DFT results

* K₂SbAs₃Te₂ (P1, #1): HSE06 hybrid DFT calculated Eg^dir 1.48 eV, calculated band gap including spin-orbit coupling 1.40 eV
* LaNaCs₂P₂ (P4₂/nmc, #137): r2SCAN meta-GGA calculated energy gap 1.68 eV
* Ir₃MgLaSi (P-6m2, #187): r2SCAN meta-GGA mean atomic volume 17.5 Å^3/atom
* Fe₅Cu₂S₈ (P-42m, #111): r2SCAN meta-GGA crystallographic density Dx 3.85 g/cm³, cohesive energy per atom 4.17 eV/atom
* Tc₄Li₆O₁₇ (R-3, #148): r2SCAN meta-GGA mean atomic volume 15.2 Å^3/atom
* Co2VO4 (I41/amd): r²SCAN+rVV10 E_f -1.81 eV/atom
* Hf3Re3Si2C (P-62m): r2SCAN meta-GGA crystallographic density Dx 14.69 g/cm³, ΔE vs. competing phases 248 meV per atom, cohesive energy per atom 7.07 eV/atom, total density of states (TDOS) at EF 0.34 per eV per atom
* Na₂W₄O₁₃ (sodium tetratungstate) (P-1, #2): r²SCAN+rVV10 E_f -2.35 eV/atom; vs measured: formation enthalpy = -4157.6 kJ/mol (298 K)
* orthorhombic NaClO4 (Cmcm): vdW-DF-cx net spin moment 0.00 μ_B/atom
* Ni4TeSe3S4 (R3): r2SCAN meta-GGA mean atomic volume 17.5 Å^3/atom
* Mn₂CsAsPo (P4/mmm, #123): r²SCAN+rVV10 net spin moment 0.00 μ_B/atom
* V₂Mn₃Li₂Cl₁₂ (P312, #149): DFT (PBE) site magnetic moment (max.) 4.34 μ_B, net magnetization 0.26 T, energy gain of the FM state over the most stable alternative spin configuration -47.8 meV per magnetic atom
* Tl₁₁Cd₂Cs₅ (Cm, #8): r²SCAN+rVV10 E_f -0.16 eV/atom
* CuKS (Cmcm, #63): r²SCAN+rVV10 mean atomic volume 26.4 Å^3/atom
* VAl₂Li₃O₆ (C2/m, #12): r²SCAN+U crystallographic density Dx 3.66 g/cm³, ΔE vs. competing phases 21 meV per atom
* RuCrCa₂O₆ (P2₁/m, #11): r2SCAN meta-GGA E_f -2.41 eV/atom
* SnPdTh (F-43m, #216): r²SCAN+rVV10 net spin moment 0.00 μ_B/atom
* CdNa₂O₂ (P4₂/nmc, #137): HSE06 hybrid DFT calculated Eg^dir 2.04 eV
* IrTiP (F-43m, #216): HSE06 hybrid DFT calculated Eg^dir 2.16 eV
* Mg₄LiB₃N₆ (Im-3m, #229): HSE06 hybrid DFT calculated energy gap 2.40 eV
* Mn₂BaLi₂As₃ (P-4m2, #115): r2SCAN meta-GGA crystallographic density Dx 4.70 g/cm³, cohesive energy per atom 3.36 eV/atom, total density of states (TDOS) at EF 0.209 per eV per atom
* IrHfSe₄ (P2/m, #10): r2SCAN meta-GGA mean atomic volume 23.6 Å^3/atom
* Eu₂PCl (R-3m, #166): r²SCAN+rVV10 E_f -1.99 eV/atom
* NaBaBi (F-43m): r²SCAN+rVV10 mean atomic volume 42.5 Å^3/atom; vs measured: NaBaBi (P-62m): volume = 36.16 Å³/atom (diffraction)